DFT results

PBEsol+U run on Sr2ZrTiO6 (space group Fm-3m) finished: computed min. direct gap = 2.764 eV
DD-RSH-CAM run on Cs2MgBr2Cl2 (space group I4/mmm) finished: computed min. direct gap = 7.430 eV
PBE0+SOC run on triclinic C14H18Br2I2N2 (space group P-1, triclinic) finished: computed min. direct gap = 4.072 eV
PBE0 run on tetragonal CdSe (space group P42/mnm, tetragonal) finished: computed min. direct gap = 2.127 eV; vs measured: CdSe (hexagonal, P63mc): band gap 1.74 eV
AM05 run on orthorhombic Li2O (space group Pnma, orthorhombic) finished: computed min. direct gap = 5.763 eV
DD-RSH-CAM run on Zn2Ge3O8 (space group C2/m) finished: computed min. direct gap = 5.887 eV
DFT-r2SCAN run on chalcopyrite GaCuTe2, uniaxial [100] strain of -1.5% finished: computed min. direct gap = 0.728 eV; vs measured: unstrained GaCuTe2 (I-42d): band gap 1.24 eV (at about 300 K)
DFT (LDA) run on monoclinic Sn5S4Se6 (space group C2/m, monoclinic) finished: computed min. direct gap = 0.778 eV
HSEsol run on Cs2SnBr4I2 (space group I4/mmm), on the lattice of Cs2SnCl4I2 finished: computed min. direct gap = 1.334 eV; vs measured: Cs2SnBr4I2 (alloy, Fm-3m): optical gap 1.63 eV (film, UV-vis-NIR absorption edge)
DD-PBE0 run on orthorhombic SnBrI (space group Pnma, orthorhombic), (001) in-plane biaxial strain of +0.5% finished: computed min. direct gap = 3.207 eV
DFT-PBEsol run on orthorhombic Au2Cs4AsSb (space group Amm2, orthorhombic) finished: computed min. direct gap = 1.033 eV
ωB97X run on trigonal Sn3Br4I2 (space group P-3m1, trigonal) finished: computed min. direct gap = 6.490 eV